WMoSe4 (space group P-6m2), -2.25% uniaxial strain along [0001], other dimensions held by PBE+D3(BJ) -> static dielectric constant ε0 14.7
wurtzite beryllium selenide by DFT (PBE) -> static dielectric constant ε0 7.7
rock-salt CsF (space group Fm-3m), +4.5% biaxial strain in the (001) plane, other dimensions held by DFT (PBEsol) -> static dielectric constant ε0 18.2 [experimental value: unstrained CsF (Fm-3m): static permittivity = 8.108 (300 K)]
zinc-blende ZnO, under biaxial strain of -4.5% in the (110) plane, other dimensions fixed by DFT (PBEsol) (remark: doubtful) -> static dielectric constant ε0 9.4 [experimental value: ZnO (wurtzite, P63mc): static permittivity = 8.2 (clamped (constant strain), infrared reflectivity)]
wurtzite ZnS (space group P63mc), started as wurtzite by r2SCAN meta-GGA -> static dielectric constant ε0 8.4 [experimental value: ZnS (sphalerite, F-43m): static permittivity = 8]
CdLiPO₄ (space group I4̄), under biaxial strain of +1.6% in the (110) plane, other dimensions fixed by DFT (PBE) -> static dielectric constant ε0 6.6
ZnMg₂S₃ (space group Immm) by DFT (PBE) -> static dielectric constant ε0 41.4
ordered Mo₀.₂₅W₀.₇₅S₂ (space group R3m), -0.75% equibiaxial strain in (0001) by PBE+D3(BJ) -> static dielectric constant ε0 12.1
TaNaN₂ (space group R3̄m) by DFT (PBEsol) -> static dielectric constant ε0 392.0
fluorite-type SrCl2 (space group Fm-3m) by r2SCAN meta-GGA -> static dielectric constant ε0 7.3 [experimental value: static permittivity = 9.2 (fluorite, 298 K)]
HfTiO4 (space group P21/m) by DFT (PBEsol) -> static dielectric constant ε0 10.6 [experimental value: HfTiO4 (phase not stated): static permittivity = 34.6 (ceramic, furnace-cooled (low) form)]
anatase-type zirconium(IV) oxide (space group I4₁/amd), under uniaxial strain of +0.5% in the [001] direction by DFT (PBEsol) -> static dielectric constant ε0 15.5 [experimental value: ZrO2 (phase not stated): static permittivity = 25 (gate dielectric)]
ordered Hf₀.₅Zr₀.₅O₂ (space group P4̄m2) by DFT (PBE) (remark: doubtful) -> static dielectric constant ε0 137.8 [experimental value: Hf0.5Zr0.5O2 (alloy): static permittivity = 61 (10 nm film, 1 kHz, zero bias, oxygen-deficient (0.1 s ozone dose), mixed orthorhombic/tetragonal, small-signal capacitance)]
InCsO₂ (space group P6₃/mmc), P = 4 GPa by DFT (PBEsol) -> static dielectric constant ε0 11.8
NaGe₂N₃ (space group Cmc2₁), under uniaxial strain of -2.25% in the [010] direction by DFT (PBE) -> static dielectric constant ε0 9.8
rock-salt caesium chloride (space group Fm3̄m) by DFT (PBEsol) -> static dielectric constant ε0 6.1 [experimental value: CsCl (Pm-3m): static permittivity = 7.2]
MgS (magnesium monosulfide) (space group P6₃mc), P = 3 GPa by DFT (PBEsol) -> static dielectric constant ε0 6.4 [experimental value: MgS (rock salt, Fm-3m) at ambient pressure: static permittivity = 11]
sapphire (aluminum(III) oxide), under biaxial strain of -3.6% in the (0001) plane, other dimensions fixed by DFT (PBE) -> static dielectric constant ε0 9.2 [experimental value: unstrained Al2O3 (corundum, R-3c): static permittivity = 9 (298 K, at 60 Hz)]
ordered Cd₀.₅Zn₀.₅S (space group P6₃mc), +2% equibiaxial strain in (101̄0) by DFT (PBEsol) (remark: doubtful) -> static dielectric constant ε0 9.9
Al2PCl2Br (space group P2/m) by PBE+D3(BJ) -> static dielectric constant ε0 5.7
ScTlS₂ (space group P6₃/mmc), under biaxial strain of +2% in the (0001) plane, other dimensions fixed by DFT (PBEsol) -> static dielectric constant ε0 30.7
ordered MgSe₀.₂₅Te₀.₇₅ (space group P3m1), -1% equibiaxial strain in (0001) by DFT (PBE) -> static dielectric constant ε0 7.9
ordered Mg₀.₇₅Cd₀.₂₅O (space group Pm3̄m), +2% equibiaxial strain in (001) by DFT (PBEsol) -> static dielectric constant ε0 25.1
Al₂InP₃ (space group P3m1), -3.6% equibiaxial strain in (0001) by DFT (PBEsol) -> static dielectric constant ε0 11.2